DFT results

Task: estimate the DFT-HSE06 result for Ti2SeO (P-62m).
Answer: mean atomic volume 13.5 Å3/atom

Task: estimate the MACE-MPA-0 (machine-learned potential) result for NbRh4Al5 (P4/mmm).
Answer: K_0 189 GPa

Task: estimate the optB88-vdW result for CsBi2F7 (Cmmm) (uniaxially strained by +1.5% along [001]).
Answer: strain energy 1.760 meV atom⁻¹ and tension-positive uniaxial stress 1.837 GPa

Task: estimate the DFT-r2SCAN result for ScSi (Pnma).
Answer: Debye temperature from elastic constants 610.6 K

Q: What does MS0 give for In3PAs2 (I-4m2) (remark: doubtful: the gap is so narrow that the bands may be inverted)?
A: The electron effective mass is 0.02 m0.

Task: estimate the DFT-HSE06 result for Pt6CuSb (Fm-3m).
Answer: electronic DOS in a window of about ±0.2 eV centered on the Fermi energy 0.471 states/eV per atom, Hill shear modulus 57.08 GPa, modulus of elasticity (Hill average) 158.2 GPa, second-order elastic constant C11 287.9 GPa, second-order elastic constant C12 201.8 GPa and second-order elastic constant C44 68.95 GPa

Task: estimate the optB86b-vdW result for CrF4 (chromium tetrafluoride) (P21/c).
Answer: net magnetic moment μ 0.40 μ_B/atom

When SiC (51-layer polytype, R3m) at ambient pressure is measured, the volume is 10.34 Å³/atom (diffraction).
Q: What does PET-OMAD-S+D3(BJ) (machine-learned potential) give for SiC (Cmmm) (at 2 GPa)?
A: The mean atomic volume is 13.8 Å3/atom.